First-principles data

PbGeSi7C (Pm) / PET-MAD-S 1.6 (machine-learned potential) / GH 50.23 GPa / isotropic Young's modulus in the Voigt–Reuss–Hill (VRH) scheme 125.4 GPa / largest normal-mode wavenumber at the simulation cell's Brillouin-zone center 756.1 cm⁻¹ / excess enthalpy over a mechanical mixture of R3m Ge2Si7C and R3m Pb2Si7C -2.334 meV per atom / Poisson's ratio (Hill) 0.248 / polycrystalline longitudinal sound velocity 6.092 km s⁻¹
Al2PbBr6 (R3) / rev-vdW-DF2 / C44 3.88 GPa / largest normal-mode wavenumber at the simulation cell's Brillouin-zone center 464.4 cm⁻¹ / Poisson's ratio (Hill) 0.283 / orientationally averaged effective hole mass (harmonic average) 1.273 mₑ
Ti2FeIn (P4/mmm), (110) surface, 6.1 Å film / r2SCAN / average nearest-neighbor distance ⟨dNN⟩ 2.597 Å / slab thickness d between the centres of the outermost atoms 4.562 Å / minimum distance between any two atoms 2.384 Å
Sc2In2GaN5 (R3m), neutral vacancy on the N sublattice (site 3 of 5), 30-atom cell / PBEsol / mean outward relaxation of the nearest neighbours around the defect 0.029 Å / maximum host-atom displacement 0.104 Å
RbNaTlBi, thin (11-20)-oriented layer, about 11 Å thick (on the ordered crystal's own axes), with K for the outermost Na / PBEsol / average nearest-neighbor distance ⟨dNN⟩ 3.255 Å / vertical distance between the top and bottom atoms 9.441 Å / substituent–host nearest-neighbor distance in the film 3.315 Å
MgLaPd2 (R-3m), (10-10) surface, 7.8 Å film / HSE06 / calculated band-gap energy 0.0 eV
NbRu3Co2Al4 (P4mm) / r2SCAN / formation energy -0.6 eV/atom
YNiZn11 (P-1), neutral Ni-on-Zn antisite (next to 10 Zn), 26-atom cell, from the pure elements / PBEsol / ΔEf -0.5 eV
LaMn2Al2C (P4/mmm), neutral Al interstitial, 24-atom cell / r2SCAN (remark: doubtful: the cell may not be fully relaxed) / near-Fermi-level density of states (DOS, window half-width ≈ 0.4 eV) 0.463 states/eV per atom / spin polarization near the Fermi level -3.88 % / total magnetic moment per cell 9.145 μ_B / largest local spin magnetic moment μ_spin 2.271 μ_B
Au7In6Sn2 (R3), Ga substituting for In (11-fold site), 1 in 12 / r2SCAN / near-Fermi-level density of states (DOS, window half-width ≈ 0.4 eV) 0.373 states/eV per atom
Ca2Ni4ZnP3 (P-4m2), neutral P on the Ni site (site 1 of 3), 30-atom cell / PBEsol / near-Fermi-level density of states (DOS, window half-width ≈ 0.4 eV) 0.455 states/eV per atom
CoNi4 (100) surface (I4/m), 8.2 Å film / r2SCAN / net magnetic moment μ 1.0 μ_B/atom
FeCo3Ni3 (I4mm) / PBEsol / calculated band-gap energy 0.0 eV
NbCo5 (F-43m), substitutional Mo impurity at the Nb site, 1 in 4 / LDA / near-Fermi-level density of states (DOS, window half-width ≈ 0.4 eV) 1.529 states/eV per atom / spin polarization near the Fermi level -54.81 % / total magnetic moment per cell 19.35 μ_B / largest local spin magnetic moment μ_spin 1.489 μ_B
Y3Ag2In (P4/mmm), (110) surface, 7.6 Å film / HSE03 / near-Fermi-level density of states (DOS, window half-width ≈ 0.2 eV) 0.934 states/eV per atom
Ba3PtO4 (I4/mmm), neutral vacancy on the Pt sublattice, 32-atom cell / r2SCAN (remark: doubtful) / total magnetic moment per cell 0.205 μ_B / largest local spin magnetic moment μ_spin 0.081 μ_B
Y3PtAl3Ge2 (P-62m) / r2SCAN / length of lattice vector a 6.972 Å / cell length c 4.229 Å / density ρ 6.419 g cm⁻³ / average nearest-neighbor distance ⟨dNN⟩ 2.757 Å / minimum distance between any two atoms 2.656 Å
2H-NbS2 / HSE06 / near-Fermi-level density of states (DOS, window half-width ≈ 0.4 eV) 0.608 states/eV per atom
GaAl5P2As4 (P3m1), neutral Ga-on-Al antisite (site 4 of 5), 48-atom cell, from the pure elements / PET-OMat-S (machine-learned potential) / ΔEf 0.4 eV
Zr5TiZn6 (010) surface (Cmmm), 20.7 Å film / r2SCAN+rVV10 / surface energy 2.1 J/m^2
TiTa2AlC2 (P63/mmc), substitutional Sn impurity at the Al site, 1 in 8 / PET-MAD-S 1.6 (machine-learned potential) / substitutional energy 0.6 eV
ordered Mg0.5Zn0.5Se (P3m1), neutral vacancy on the Zn sublattice (site 3 of 3), 36-atom cell, from the pure elements / MACE-MPA-0+D3(BJ) (machine-learned potential) / ΔEf 3.3 eV
InBiSe2 (11-20) surface (R3m), 4.2 Å film / PBEsol / calculated direct band gap 1.377 eV
In2Al2NP3 (11-20) surface (P3m1), 7.7 Å film / r2SCAN+D4 / CBM depth below vacuum 4.1 eV
Sc2SiS (Cmcm), substitutional Ge impurity at the Si site, 1 in 8 / r2SCAN / near-Fermi-level density of states (DOS, window half-width ≈ 0.4 eV) 0.480 states/eV per atom
red lead (Pb3O4), substitutional Ti impurity at the Pb site (3-fold site), 1 in 12 / r2SCAN / calculated maximum bandgap in the neighbourhood of the Fermi energy 1.696 eV / calculated energy separation between the highest filled and lowest empty states 1.696 eV [experimental value: undoped Pb3O4 (red lead, P42/mbc): band gap 2.14 eV]
CdHg4Zn3Te8 (Cm), substitutional Ga impurity at the Hg site (site 1 of 4), 1 in 12 / r2SCAN / length of lattice vector a 7.842 Å / unit-cell parameter b 4.520 Å / cell length c 29.71 Å / average distance from the dopant site to its 4 nearest neighbors 2.697 Å / change in average atomic volume 0.000 %
Y2FeIr4P3 (C222), substitutional Au impurity at the Ir site (site 2 of 3), 1 in 12 / MS0 / near-Fermi-level density of states (DOS, window half-width ≈ 0.4 eV) 0.375 states/eV per atom / spin polarization near the Fermi level 13.61 % / total magnetic moment per cell 7.59 μ_B / largest local spin magnetic moment μ_spin 2.451 μ_B
NbVO5 (C2/m), substitutional Ti impurity at the Nb site, 1 in 6 / r2SCAN / total magnetic moment per cell 1 μ_B / largest local spin magnetic moment μ_spin 0.715 μ_B
YSeF (P63/mmc) / r2SCAN / cell volume per atom 18 Å^3/atom [experimental value: YSeF (Pnma): volume 21.28 Å³/atom (diffraction)]
Hf6PdGa2 (P-62m), neutral interstitial Ar, 27-atom cell / r2SCAN+SOC / near-Fermi-level density of states (DOS, window half-width ≈ 0.4 eV) 0.696 states/eV per atom
PbSb2O6-type MnSb2O6 (11-20) surface, 5.2 Å film / HSE12s (remark: doubtful: the cell's symmetry or starting geometry may have kept it from a lower structure) / largest local spin magnetic moment μ_spin 2.971 μ_B